First-principles data

- Ti<sub>2</sub>V<sub>4</sub>CN<sub>5</sub> [P3m1, trigonal]: r2SCAN volumetric mass density 5.849 g/cm³, mean distance to the closest neighbouring atom 2.073 angstrom, lattice parameter a 2.796 angstrom, length of lattice vector c 15.99 angstrom, average V-site bond length (6 nearest neighbors) 2.071 angstrom
- KTlSeS [Ima2, orthorhombic], uniaxial [010] strain of +1.5%: HISS+SOC calculated smallest direct gap 2.388 eV
- Mg<sub>2</sub>SnSiN<sub>4</sub> [I-42m, tetragonal], uniaxial [100] strain of -4.5%: PBEsol strain energy 6.923 meV/atom, axial stress under uniaxial loading (tensile positive) -3.696 GPa
- InAu2Sb [Pm]: rev-vdW-DF2 atomic volume 22.6 Å³/atom
- TiRhCuAl [F-43m, cubic]: HSE06 electronic density of states near the Fermi level (within about 0.2 eV) 0.604 states/eV per atom, average band velocity magnitude at E<sub>F</sub> 3.892 10⁵ m/s
- TiWAl [P6<sub>3</sub>/mmc, hexagonal]: LDA electronic density of states near the Fermi level (within about 0.2 eV) 0.551 states/eV per atom
- Ga<sub>4</sub>Se<sub>3</sub>S<sub>5</sub> [P1, triclinic]: r2SCAN direction-averaged hole mass m<sub>h</sub> (harmonic mean) 1.274 m_0, maximum phonon frequency at Γ (simulation cell) 405.8 1/cm, energy relative to the composition-weighted average of GaSe<sub>2</sub> and GaS<sub>2</sub> in their P1 forms 1.233 meV/atom
- CaOsRuO<sub>6</sub> [P312, trigonal]: TASK (remark: doubtful) electron effective mass m* 3.93 m_0
- Co<sub>2</sub>NiGe<sub>2</sub> [R3m, rhombohedral], at 12 GPa: MACE-MPA-0 (machine-learned potential) (remark: without LO-TO splitting) maximum zone-center phonon frequency (no LO-TO splitting) 288 1/cm
- HfNi<sub>2</sub>Si<sub>2</sub> [I4/mmm, tetragonal], at 10 GPa: PBEsol (remark: without LO-TO splitting) maximum zone-center phonon frequency (no LO-TO splitting) 564 1/cm
- LaPt2Al [R-3m]: r2SCAN electronic density of states near the Fermi level (within about 0.2 eV) 0.541 states/eV per atom, average band velocity magnitude at E<sub>F</sub> 5.430 10⁵ m/s, ħω_p (directional average) 5.311 eV, ħω_p,ab 5.774 eV, ħω_p,c 4.237 eV, product of resistivity and electron mean free path, averaged over directions 11.70 10⁻¹⁶ Ω m²
- Ag<sub>2</sub>GaBS<sub>4</sub> [I-4, tetragonal]: LDA bulk modulus B 96 GPa
- Pd<sub>5</sub>In [P-6m2, hexagonal]: PET-MAD-S 1.6 (machine-learned potential) atomic volume 15.9 Å³/atom
- TiAl3 [P63/mmc]: BEEF-vdW formation energy from the elements -0.33 eV atom⁻¹; vs experiment: TiAl3 (I4/mmm): formation enthalpy -34 kcal/mol
- YSc<sub>3</sub>As<sub>3</sub>S [Amm2, orthorhombic]: PET-OMAD-S (machine-learned potential) atomic volume 20.1 Å³/atom
- Ruddlesden-Popper Ba2SnO4 [I4/mmm], +3% shear strain between [001] and [100]: MS1 calculated band-gap energy 3.20 eV
- NbPtAl<sub>2</sub> [P4/mmm, tetragonal], uniaxial [001] strain of +1.5%: r2SCAN average Poisson strain -0.659 %
- BaCO<sub>3</sub> [R32, rhombohedral]: r2SCAN atomic volume 17.0 Å³/atom; vs experiment: BaCO3 (Pnma): volume 15.23 Å³/atom (diffraction)
- Ir<sub>2</sub>ZnGa [P4/mmm, tetragonal]: rev-vdW-DF2 formation energy from the elements -0.31 eV atom⁻¹
- W<sub>3</sub>Ti [Pm-3n, cubic]: PBEsol formation energy from the elements 0.08 eV atom⁻¹
- CaYC<sub>4</sub> [Cmmm, orthorhombic]: PBEsol calculated band-gap energy 0.00 eV
- orthorhombic NaBF<sub>4</sub>: PBEsol min. optical phonon freq. at Γ (imag. as negative) 41.89 1/cm
- CaCoCu2 [R3m]: r2SCAN+rVV10 formation energy from the elements 0.15 eV atom⁻¹
- Ag<sub>4</sub>O<sub>3</sub> [I4<sub>1</sub>/amd, tetragonal]: r2SCAN lattice parameter a 6.469 angstrom, length of lattice vector c 10.80 angstrom, volumetric mass density 7.045 g/cm³, mean distance to the closest neighbouring atom 2.085 angstrom